Compound  Space group  Method  vL [km/s]  S-wave velocity VS [km/s]  TD [K]  experimental value
thiospinel CuV2S4  -  BLYP  5.71  2.98  378  -
fcc Au  -  revPBE  2.89  0.968  123  longitudinal speed of sound = 3100 m/s, transverse speed of sound = 1200 m/s (293 K, hard drawn), Debye temperature = 165 K (fcc, 0 K, calorimetric)
YNiGe3  Cmmm, No. 65  PBE+D3  5.28  3.09  391  Debye temperature = 236 K (from the heat capacity, on a single crystal)
Li2Pd3B  P4332, No. 212  revPBE  4.61  2.04  285  Debye temperature = 221 K (cubic P4_332, calorimetric)
villiaumite (NaF)  -  vdW-DF-cx  5.60  3.38  474  longitudinal speed of sound = 5.67 km/s (298 K), transverse speed of sound = 3.34 km/s (rock salt, polycrystal), Debye temperature = 492 K (NaCl structure, from elastic constants, near 0 K)
α-Ge  -  OFR2  5.03  3.19  368  longitudinal speed of sound = 5400 m/s, transverse speed of sound = 3.1 km/s (293 K), Debye temperature = 370 K (diamond structure, approximate value)
rhombohedral Sb  -  MS2  3.71  2.22  224  longitudinal speed of sound = 3420 m/s, transverse speed of sound = 1800 m/s (α-As type), Debye temperature = 211 K (rhombohedral)
CdI2-type NiTe2  -  optB88-vdW  3.40  1.82  204  -
NdAlGe  I41md, No. 109  optB88-vdW  4.93  2.93  341  -
Al  Fm-3m  rVV10  6.67  3.42  448  longitudinal speed of sound = 6300 m/s, or 6.3 km/s (typical value), transverse speed of sound = 3.04 km/s (polycrystal, 295 K), Debye temperature = 428 K (referred to 0 K)
LaNi12B6  Cmc21  r²SCAN  6.59  3.60  552  -
YAuGe  P63mc, No. 186  RPBE  3.94  2.16  256  Debye temperature = 289 K (calorimetric, T^3 term of the low-temperature specific heat)
rock-salt VO  Fm-3m, No. 225  r²SCAN  7.47  4.16  616  Debye temperature = 614 K
rhombohedral Bi  R-3m, No. 166  r2SCAN+D3  2.40  1.31  126  longitudinal speed of sound = 2186 m/s, transverse speed of sound = 1.1 km/s (polycrystal, 293 K), Debye temperature = 119 K (low-temperature value)
rock-salt NaBr  Fm-3m  LDA  3.59  2.01  226  longitudinal speed of sound = 3.28 km/s (at 298 K), transverse speed of sound = 1.885 km/s (298 K), Debye temperature = 225 K (measured at about half the Debye temperature)
galena (PbS)  Fm-3m, No. 225  rev-vdW-DF2  3.63  2.06  220  longitudinal speed of sound = 4080 m/s (cubic, 298 K), transverse speed of sound = 1910 m/s (NaCl type), Debye temperature = 227 K (cubic, single crystal)
LiCa3OsO6  R-3c  PBE+D3  6.00  3.37  487  -
BaSn5  P6/mmm, No. 191  optB88-vdW  2.94  1.51  157  Debye temperature = 182.5 K (hexagonal, AlB2-derived variant, single crystal, calorimetric, relaxation heat capacity)
YCo3B2  P6/mmm  LAK  6.90  4.26  623  Debye temperature = 573 K (calorimetric, specific heat)
α-BeO  -  LDA  12.0  7.23  1264  longitudinal speed of sound = 12.157 km/s (wurtzite, 298 K, Hill average from single-crystal constants, ultrasonic pulse), transverse speed of sound = 7.279 km/s (wurtzite, 298 K, Hill average of single-crystal elastic constants, ultrasonic pulse), Debye temperature = 1173 K
fluorite-type LuH2  -  r²SCAN  4.45  2.67  400  Debye temperature = 361 K
Fe2As  P4/nmm  vdW-DF-cx  5.14  2.24  322  Debye temperature = 296 K (polycrystal, calorimetric, low-temperature specific heat)
CsCl-type PdIn  -  revPBE+D3  4.20  1.90  241  -
Y3Ga5O12  Ia-3d, No. 230  PBEsol  6.96  3.80  559  Debye temperature = 584.5 K (garnet)